Calculated properties

When trigonal GeGaBiSe (#156) is calculated with r2SCAN+D3(BJ), the V/N is 28.1 Å³/atom. When monoclinic Ca₄Ni₄Al (#12) (+1.5% biaxial strain in the (010) plane) is calculated with DFT (PBEsol), the V/N is 20.2 Å³/atom. When triclinic AlInGa₂PSb₃ (#1) is calculated with DFT (PBEsol), the V/N is 27.9 Å³/atom. When tetragonal Mn₄FePtNi₄ (#83) is calculated with hybrid DFT (HSE06) (remark: doubtful: it relaxed to a cell whose proportions differ from the given one's by over 8%), the V/N is 13.6 Å³/atom. We ran DFT (r2SCAN) on FeCo3Pd3 (Imm2) (remark: doubtful: it relaxed to a cell whose proportions differ from the given one's by over 8%) and found that its V/N is 13.1 Å³/atom. We ran PET-OMat-S+D3(BJ) (machine-learned potential) on monoclinic C₅H₅NO₃S (#14) (at 6 GPa) and found that its V/N is 8.1 Å³/atom. Measurements on C5H5NO3S (P21/c) at ambient pressure find a volume of 10.26 Å³/atom (298 K, diffraction). We ran mBEEF on ScIr2Al (Fm-3m) and found that its V/N is 14.7 Å³/atom. We ran rigid-ion Morse (force field) on monoclinic Al₄SiO₈ (#12) and found that its V/N is 9.2 Å³/atom. We ran DFT (PBEsol) on Fe6Al2N (P4/mmm) and found that its V/N is 10.7 Å³/atom. When trigonal Ga₃Al₅N₇Sb (#156) is calculated with DFT (r2SCAN), the V/N is 12.8 Å³/atom. When ZrTa2Fe3 (P4/mmm) (spins ferromagnetic) is calculated with BEEF-vdW, the V/N is 15.0 Å³/atom. When tetragonal ZrPt₈ (#139) is calculated with DFT (PBEsol), the V/N is 15.4 Å³/atom. When monoclinic CaGe₂O₅ (+1.2% biaxial strain in the (100) plane) is calculated with rigid-ion Morse (force field), the V/N is 12.0 Å³/atom. Experiment gives unstrained CaGe2O5 (P1) a volume of 11.28 Å³/atom (diffraction). We ran PET-MAD-S 1.6 (machine-learned potential) on rhombohedral MgPb₃S₃Se (#160) (+3% biaxial strain in the (0001) plane) and found that its V/N is 25.8 Å³/atom. When rhombohedral Be₂Zn₂STe₃ (#160) is calculated with DFT-LDA, the V/N is 22.0 Å³/atom. We ran DFT (PBEsol) on tetragonal Co₅Ga₄Al (#123) (-0.75% uniaxial strain along [110]) and found that its V/N is 11.4 Å³/atom. When monoclinic C₂₂H₁₂S₂ (#4) (at 2 GPa) is calculated with rVV10, the V/N is 9.3 Å³/atom. When C22H12S2 (P21) at ambient pressure is measured, the volume is 10.66 Å³/atom (293 K, diffraction). We ran PET-OMat-S (machine-learned potential) on trigonal TiMo₃V₂N₆ (#156) and found that its V/N is 9.6 Å³/atom. We ran r2SCAN+rVV10 on cubic FeIrPtGa (#216) and found that its V/N is 13.9 Å³/atom. When NaAgGaAlO4 (C2) is calculated with DFT (r2SCAN), the V/N is 12.8 Å³/atom. We ran DFT (PBEsol) on tetragonal InAl₂ (#139) and found that its V/N is 19.4 Å³/atom. When cubic Ru₆CoRh (#200) is calculated with DFT (PBEsol), the V/N is 13.4 Å³/atom. We ran MACE-MPA-0 (machine-learned potential) on hexagonal Mn₃N (#187) and found that its V/N is 9.9 Å³/atom. When orthorhombic BaLaCuS₂Se (#63) is calculated with DFT (r2SCAN), the V/N is 26.7 Å³/atom.